First-principles data

Q: What does DFT-PBEsol give for ordered In1.5Ga0.5O3 (space group R3) ((0001) biaxial strain, ε = -0.75%)?
A: The lattice parameter along the a axis is 5.339 Å, the c-axis length is 14.30 Å, the mass density is 7.200 g/cm3, the mean distance to the closest neighbouring atom is 2.040 Å, the distance from oxygen to the closest atom in its first coordination shell is 1.965 Å and the maximum first-shell bond length around oxygen is 2.264 Å.

Q: What does DFT-PBE give for CeZr (space group R-3m) ((0001) biaxial strain, ε = +1.5%)?
A: The DOS within ~0.2 eV of E_F is 2.611 states/eV per atom, the mean Fermi velocity ⟨v_F⟩ is 2.408 10⁵ m/s, the total energy per atom referenced to zero strain is 3.410 meV per atom and the average in-plane stress (tensile positive) is 1.676 GPa.

Q: What does DFT-PBEsol give for RuTa3O8 (space group R-3) (fixed RuIr3O8 cell)?
A: The mean distance to the closest neighbouring atom is 1.980 Å and the average nearest-neighbor distance at the 6-coordinate Ta site is 1.985 Å.

In experiments on SiO2 (P3221), the volume is 12.55 Å³/atom (diffraction).
Q: What does DFT-PBE give for fluorite-type SiO2 (space group Fm-3m)?
A: The volume is 8 A^3/atom.

Q: What does PET-OMat-S+D3(BJ) (machine-learned potential) give for ScSb3Se4Te2 (space group R3m) ((0001) biaxial strain, ε = +1%)?
A: The volume is 28 A^3/atom.

Q: What does DFT (LDA) give for CdCuGe2O6 (space group R3)?
A: The total magnetic moment per atom is 0.1 Bohr magnetons per atom.

Task: estimate the rev-vdW-DF2 result for Ga2AlB3N6 (space group R3) (external pressure of 6 GPa).
Answer: relative volume variation -12.93 %

Task: estimate the DFT-r2SCAN result for Hf2TiC3 (space group I4/mmm).
Answer: DOS within ~0.2 eV of E_F 0.121 states/eV per atom

Task: estimate the DFT-PBEsol result for FeNiB2 (space group Amm2) (uniaxial strain ε = -1% along [010]).
Answer: DOS within ~0.2 eV of E_F 0.460 states/eV per atom, mean Fermi velocity ⟨v_F⟩ 2.892 10⁵ m/s, spin polarization near the Fermi level 5.60 %, largest atomic spin magnetic moment 0.806 Bohr magnetons, total energy per atom referenced to zero strain 0.609 meV per atom and uniaxial stress (tension positive) -2.333 GPa

Task: estimate the DFT (LDA) result for GeSiO4 (space group I-4m2).
Answer: formation energy -2.5 eV per atom

Task: estimate the DFT-PBEsol result for an isolated sheet of ZrTe2 (zirconium(IV) telluride) (+1% uniaxial strain along the shortest lattice vector, other dimensions fixed).
Answer: lowest optical-branch frequency at the BZ center (negative for an imaginary mode) 96.81 cm^-1

Experiment gives Cu3PS4 (Pmn21) a highest zone-centre phonon of 539 cm⁻¹ (298 K, A' mode, IR and Raman).
Task: estimate the DFT-PBEsol result for enargite-type copper(I) tetrathiophosphate (remark: without LO-TO splitting).
Answer: highest optical phonon frequency at Γ 491 cm^-1

Task: estimate the EAM (force field) result for AgCo2Ni (space group I4/mmm).
Answer: lowest optical-branch frequency at the BZ center (negative for an imaginary mode) 138.7 cm^-1

Q: What does MEAM (force field) give for CoAl3 (space group Pm-3m) (uniaxial strain ε = -3% along [111])?
A: The volume is 14 A^3/atom.

In the lab, TiCu (P4/nmm) shows a volume of 14.22 Å³/atom (diffraction).
Task: estimate the MACE-MPA-0 (machine-learned potential) result for gamma-TiCu (space group P4/nmm).
Answer: volume 14 A^3/atom

Task: estimate the DFT-PBE result for KScSn2O6 (space group Amm2) (external pressure of 10 GPa).
Answer: theoretical smallest direct gap 2.659 eV

Q: What does optB88-vdW give for NbBSi2 (space group R3m) ((0001) biaxial strain, ε = +3%)?
A: The DOS within ~0.2 eV of E_F is 0.526 states/eV per atom and the mean Fermi velocity ⟨v_F⟩ is 4.594 10⁵ m/s.

Task: estimate the PET-MAD-S 1.6 (machine-learned potential) result for GaAlNAs (space group Pmm2).
Answer: G_Hill 59.24 GPa, polycrystalline Young's modulus (Hill) 150.1 GPa, Poisson's ratio (Voigt–Reuss–Hill average) 0.267, empirical Vickers hardness estimate 8.945 GPa, longitudinal sound velocity v_l (polycrystalline) 6.233 km/s and aggregate shear-wave velocity V_S 3.513 km/s

Q: What does DFT-r2SCAN give for Sc3Al2InN6 (space group C2/m) ((001) plane strained biaxially by +3%, remaining dimensions unchanged)?
A: The theoretical electronic band gap is 1.3 eV.

Q: What does DFT-PBE give for PdNi3 (space group Pmmm)?
A: The DOS within ~0.2 eV of E_F is 1.601 states/eV per atom, the mean Fermi velocity ⟨v_F⟩ is 2.261 10⁵ m/s, the spin polarization near the Fermi level is -78.88 % and the largest atomic spin magnetic moment is 0.743 Bohr magnetons.

Q: What does DFT-PBEsol give for CoPdNi2Ge4 (space group Pm)?
A: The volume is 14 A^3/atom.

Q: What does DFT (LDA) give for FeCo2Pt (space group Pmm2) (+2.4% uniaxial strain along [010], other dimensions held)?
A: The DOS within ~0.2 eV of E_F is 0.989 states/eV per atom, the spin polarization near the Fermi level is -52.72 % and the largest atomic spin magnetic moment is 2.653 Bohr magnetons.

Q: What does PW91 give for MnAgAl2 (space group P4/mmm)?
A: The DOS within ~0.2 eV of E_F is 0.452 states/eV per atom, the mean Fermi velocity ⟨v_F⟩ is 4.311 10⁵ m/s, the spin polarization near the Fermi level is -12.85 % and the largest atomic spin magnetic moment is 2.061 Bohr magnetons.

Q: What does DFT-HSE06 give for RbYMo2O6 (space group P4/mmm)?
A: The theoretical electronic band gap is 0.0 eV.

Measurements on GaN (P63mc) find a formation enthalpy of -130 kJ/mol (a quantity whose measured values have been debated).
Task: estimate the MACE-MPA-0 (machine-learned potential) result for zincblende gallium(III) nitride.
Answer: formation energy -0.5 eV per atom

Task: estimate the MACE-MPA-0 (machine-learned potential) result for ordered Ge0.5Si2.5N4 (space group Pm) ((100) biaxial strain, ε = -0.75%).
Answer: total energy per atom referenced to zero strain 1.707 meV per atom and average in-plane stress (tensile positive) -3.389 GPa

Q: What does PBE+U give for Cr2OSe (space group R-3m)?
A: The total magnetic moment per atom is 2.0 Bohr magnetons per atom.

When unstrained GaP0.5As0.5 (alloy, F-43m) is measured, the band gap is 2.05 eV.
Q: What does GLLB-SC give for Ga2PAs (space group Pm) (+2.4% biaxial strain in the (010) plane)?
A: The theoretical electronic band gap is 1.4 eV.

Q: What does PET-OMAD-S (machine-learned potential) give for filled skutterudite SrOs4Sb12?
A: The formation energy is -0.1 eV per atom.

Experiment gives unstrained C (diamond, Fd-3m) a highest zone-centre phonon of 1332 cm⁻¹ (single crystal, Raman).
Q: What does GFN1-xTB (tight binding) give for C (space group R-3m) (+1.6% biaxial strain in the (0001) plane) (remark: without LO-TO splitting)?
A: The highest optical phonon frequency at Γ is 1405 cm^-1.

Q: What does PET-MAD-S 1.6+D3(BJ) (machine-learned potential) give for InGa5P5As (space group P3m1)?
A: The volume is 21 A^3/atom.

Measurements on BaSnO3 (Pm-3m) find a = 4.116 Å (cubic perovskite) and a density of 7.24 g/cm³.
Q: What does DFT-PBE give for cubic barium tin oxide?
A: The lattice parameter along the a axis is 4.174 Å, the mass density is 6.940 g/cm3, the mean distance to the closest neighbouring atom is 2.260 Å, the distance from tin to the closest atom in its first coordination shell is 2.087 Å and the maximum first-shell bond length around tin is 2.087 Å.